{"compound": "orthorhombic MoCu₃", "space_group": "Pmm2, no. 25", "method": "GGA-PBEsol", "volume per atom [A^3/atom]": 12.5}
{"compound": "tetragonal SrC2", "space_group": "I4/mmm", "method": "PET-OMat-S (machine-learned potential)", "volume per atom [A^3/atom]": 19.2, "expt.": "volume = 19.09 Å³/atom (diffraction)"}
{"compound": "CsSnGaF6", "space_group": "P1", "system": "-1.2% uniaxial strain along [001]", "method": "PET-MAD-S 1.6+D3(BJ) (machine-learned potential)", "volume per atom [A^3/atom]": 17.5}
{"compound": "tetragonal CsSrBi", "space_group": "P4/nmm, no. 129", "method": "r²SCAN", "volume per atom [A^3/atom]": 50.6}
{"compound": "tetragonal SrAu₂Te₂", "space_group": "I4/mmm, no. 139", "method": "LDA", "volume per atom [A^3/atom]": 25.4}
{"compound": "RbRaF6", "space_group": "Pm-3", "system": "+2% uniaxial strain along [001]", "method": "vdW-DF-cx", "volume per atom [A^3/atom]": 17.7}
{"compound": "Ir6SiGe", "space_group": "I-42m", "method": "GGA-PBEsol", "volume per atom [A^3/atom]": 13.9}
{"compound": "hexagonal YNbN₂", "space_group": "P6₃/mmc, no. 194", "system": "(0001) in-plane biaxial strain of +3%", "method": "mBEEF", "volume per atom [A^3/atom]": 12.6}